Simulation summary

In2IBr [P-1] by DFT-LDA (remark: doubtful: it includes the strain energy of another functional's geometry) → E_form -0.61 eV/atom
Ga₄PBiSb₂ [Pmm2] by DFT-LDA → E_form -0.14 eV/atom
MgZnI3Br [P1] by r2SCAN+D3(BJ) → E_form -1.23 eV/atom
Zr2CuAl [I4/mmm] by DFT (PBEsol) → E_form -0.27 eV/atom
ordered Na₀.₅Li₀.₅CaAs₀.₅P₀.₅ [Pm] by hybrid DFT (HSE06) → E_form -0.99 eV/atom
CuS (copper(II) sulfide) [F-43m] by r2SCAN+rVV10 → E_form -0.32 eV/atom; vs experiment: CuS (hexagonal, P63/mmc): formation enthalpy -53 kJ/mol
SrZrAu₂Zn₂ [P-3m1] by GAM → E_form -0.19 eV/atom
HfNb2N [P4/nmm] by MS1 → E_form -0.82 eV/atom
ZrAu₂Al [P6₃/mmc] by DFT (PBEsol) → E_form -0.60 eV/atom
B₂NP [P3m1] by PET-OMAD-S (machine-learned potential) → E_form -0.35 eV/atom
SnPtS2Se2 [Imm2] by DFT (PBEsol) → E_form -0.41 eV/atom
W4V2CN [P-3m1] by DFT (PBEsol) → E_form 0.08 eV/atom
WVSiN [Pmm2] by optB88-vdW → E_form -0.36 eV/atom
Sr2Ca2P2S [I4/mmm] by DFT (r2SCAN) → E_form -1.42 eV/atom
BaSi (barium monosilicide) [Cmcm] by hybrid DFT (HSE06) → E_form -0.48 eV/atom; vs experiment: formation enthalpy -100 kJ/mol (give or take 0.03, by Knudsen effusion)
Cs₂SnCl₂I₂ [I4/mmm] by DFT-LDA → E_form -1.63 eV/atom
TiMnRhSn [F-43m] by optB88-vdW → E_form -0.45 eV/atom
CaCu₄Zn₂ [I4/mmm] by MACE-MPA-0 (machine-learned potential) → E_form -0.14 eV/atom
BeHg₃S₄ [I-42m] by hybrid DFT (HSE06) → E_form -0.45 eV/atom
SrAu₂Zn [R-3m] by SevenNet-l3i5 (machine-learned potential) → E_form -0.58 eV/atom
LaYAg₂Te₄ [P2₁] by optB88-vdW (remark: doubtful: it includes the strain energy of another functional's geometry) → E_form -0.97 eV/atom
KInO₂ [R-3m] by DFT-LDA (remark: doubtful: it includes the strain energy of another functional's geometry) → E_form -1.89 eV/atom
ScTiSi [P4/nmm] by DFT (r2SCAN) → E_form -0.75 eV/atom
Ti₆PtAg [Pm-3] by PET-OMAD-S (machine-learned potential) → E_form -0.34 eV/atom
RbLiPtF₆ [P312] by DFT-LDA (remark: doubtful: it includes the strain energy of another functional's geometry) → E_form -2.34 eV/atom
Ba2Ag [I4/mmm] by hybrid DFT (HSE06) → E_form -0.16 eV/atom
CsK₃BeBi₂ [R3m] by PET-OMat-S (machine-learned potential) → E_form -0.24 eV/atom
Mg₂Cu₃As [R-3m] by r2SCAN-L → E_form -0.13 eV/atom
HfSc₅Ru₄Ga₂ [I4/mmm] by r2SCAN+D3(BJ) → E_form -0.76 eV/atom
VPt5 [P4/mmm] by hybrid DFT (HSE06) → E_form -0.32 eV/atom
Sr2OsRuFe2Si4 [C222] by DFT-LDA (remark: not the ground state; doubtful: it includes the strain energy of another functional's geometry) → E_form -0.48 eV/atom
AgIn5S4Se4 [P-42m] by PET-OMat-S (machine-learned potential) → E_form -0.51 eV/atom